[DFT (PBEsol)] BaSrLa2N2O2 (space group R3m, #160), 2 + 2 superlattice: volume = 19 Å³ per atom
[DFT (PBEsol)] Y3ZnN (space group P4/mmm, #123): volume = 20 Å³ per atom
[PET-OMAD-S (machine-learned potential)] Ca2Ga4SnGe (space group Cmmm, #65): volume = 20 Å³ per atom
[r2SCAN meta-GGA] Pd3S (space group Cmcm, #63): volume = 16 Å³ per atom
[HSE06 hybrid DFT] Sc3CuPt (space group P2/m, #10), 1 + 1 superlattice: volume = 20 Å³ per atom
[r²SCAN+rVV10] TaMoVCrC2 (space group Pm, #6), 2 + 2 superlattice: volume = 12 Å³ per atom
[r2SCAN meta-GGA] phi-AgIn2 (space group I4/mcm): volume = 22 Å³ per atom [lab value: volume = 22.17 Å³/atom (diffraction)]
[HSE06 hybrid DFT] Mg3Cd3S2Te4 (space group Cm, #8): volume = 30 Å³ per atom
[HSE06 hybrid DFT] RhAuCd2In2 (space group P4/mmm, #123), 4 + 4 superlattice: volume = 22 Å³ per atom
[WC] NiAs-type ScTe: volume = 25 Å³ per atom
[SG4] LaScZr2P4 (space group P21/m, #11), 2 + 2 superlattice: volume = 20 Å³ per atom
[HSE06 hybrid DFT] Ca2MoSeO8 (space group P2/c, #13), 2 + 2 superlattice: volume = 13 Å³ per atom